Simulation summary

compound	symmetry	case	experiment	theory	remark	result
Pt3Zn3Sn2	Pmm2, No. 25	-	-	GGA-PBEsol	-	average DOS within approximately ±0.2 eV of the Fermi level 0.365 states/eV per atom
wurtzite ZnSe	P63mc	-1.2% biaxial strain in the (10-10) plane	unstrained ZnSe (zincblende, F-43m): highest zone-centre phonon 207 cm⁻¹ (Raman scattering)	PET-OMAD-S (machine-learned potential)	without LO-TO splitting	highest optical phonon frequency at Γ 222 cm-1
27R-SiC	R3m, No. 160	biaxially strained by -2.4% in the (0001) plane	unstrained SiC (3C, F-43m): smallest direct gap 6.0 eV (298 K)	GGA-PBEsol	-	computed smallest direct gap 3.022 eV
NbVN2	P-6m2, No. 187	-	-	MS2	-	cell volume per atom 9.7 Å3/atom
1T-VTe2	-	+2% uniaxial strain parallel to [0001]	-	DFT-LDA	-	average DOS within approximately ±0.2 eV of the Fermi level 0.751 states/eV per atom; avg. Fermi velocity vF 3.034 10⁵ m/s; spin polarisation near the Fermi level -0.45 %; highest spin magnetic moment among all atomic sites 0.672 Bohr magnetons; E_strain 0.901 meV per atom; uniaxial stress (tension positive) 0.464 GPa
SnGe2N4	R3m	+3.6% shear strain between [1-100] and [11-20]	-	HSE06@PBE	-	computed Eg 2.03 eV
Ta5Cr3Al2C6	P3m1, No. 156	biaxially strained by -1.5% in the (0001) plane	-	GGA-PBE	-	strain perpendicular to the (0001) plane 1.331 %
SrHgPBr	Pmm2	-	-	GGA-PBE	-	minimum optical phonon frequency ω_min at the Γ point (imaginary modes negative) 34.80 cm-1
Fe2Si	P63/mmc	-	-	optB88-vdW	-	computed Eg 0.00 eV
Ag3Cu3In2	Pmm2, No. 25	+2% uniaxial strain parallel to [100]	-	GGA-PBEsol	-	longest Ag bond length in the first coordination shell 3.171 Å; average strain perpendicular to the loading direction -1.037 %
ordered NiGe0.5Si0.5	Pm, No. 6	-	-	GGA-PBEsol	doubtful: it includes the strain energy of another functional's geometry	ΔEf -0.39 eV/atom
ordered Cd0.25Mg0.25Hg0.5S0.25Te0.75	Aem2, No. 39	-	-	PET-OMat-S (machine-learned potential)	-	ΔEf -0.42 eV/atom
Ag2CO3	C2/m	-	-	GGA-PBE	-	d_avg (Ag site to first-shell neighbours) 2.622 Å
GaB3N3P	P3m1, No. 156	-	-	PBE+D3(BJ)	-	cell volume per atom 13.0 Å3/atom
KNO2	Imm2, No. 44	-	KNO2 (phase not stated): formation enthalpy -88.5 kcal/mol, or -0.959 eV/atom (298 K)	PBEsol+D3(BJ)	doubtful: it includes the strain energy of another functional's geometry	ΔEf -1.06 eV/atom
CaF2	Pnma, No. 62	-3% uniaxial strain parallel to [010]	-	PET-OMat-S (machine-learned potential)	-	E_strain 3.305 meV per atom; uniaxial stress (tension positive) -2.748 GPa
ordered Ba0.5Sr0.5Zr0.5Ti0.5O3	Pmm2, No. 25	-2.4% uniaxial strain parallel to [001]	-	HSE	-	computed smallest direct gap 3.854 eV
Sn6SSe2Te3	C2/m, No. 12	biaxially strained by +2% in the (001) plane	-	PET-OMAD-S (machine-learned potential)	-	cell volume per atom 28.5 Å3/atom
NaTaO3	R3c	-	NaTaO3 (orthorhombic perovskite, Pnma): formation enthalpy -1378 kJ/mol, or -2.856 eV/atom (powder, 298 K, oxide melt solution calorimetry with thermochemical cycle)	r²SCAN	-	ΔEf -2.89 eV/atom
ScCu2	I4/mmm, No. 139	biaxially strained by +0.8% in the (001) plane	-	GGA-PBE	-	average DOS within approximately ±0.2 eV of the Fermi level 0.396 states/eV per atom; avg. Fermi velocity vF 5.003 10⁵ m/s; E_strain 0.782 meV per atom; half-trace of the in-plane stress tensor (compression negative) 1.140 GPa
ordered Ta0.5Nb0.5C	P3m1, No. 156	-	-	GGA-PBEsol	-	ΔEf -0.56 eV/atom
AlOCl	-	sheet	-	GGA-PBEsol	-	electron affinity (EA) 1.92 eV
PbHgSSe	R3m, No. 160	under an applied pressure of 1 GPa	-	rev-vdW-DF2	-	a-axis lattice constant 4.227 Å; cell parameter along the c axis 24.30 Å; mass per unit volume 6.872 g/cc; mean NN distance 2.682 Å; shortest Hg nearest-neighbour distance 2.541 Å; longest Hg bond length in the first coordination shell 2.782 Å
hcp Co	-	biaxially strained by +1.6% in the (0001) plane	unstrained Co (P63/mmc): ordered moment 1.71 μB (powder, for Co)	GGA-PBEsol	-	average DOS within approximately ±0.2 eV of the Fermi level 0.829 states/eV per atom; spin polarisation near the Fermi level -63.16 %; highest spin magnetic moment among all atomic sites 1.683 Bohr magnetons; half-trace of the in-plane stress tensor (compression negative) 7.761 GPa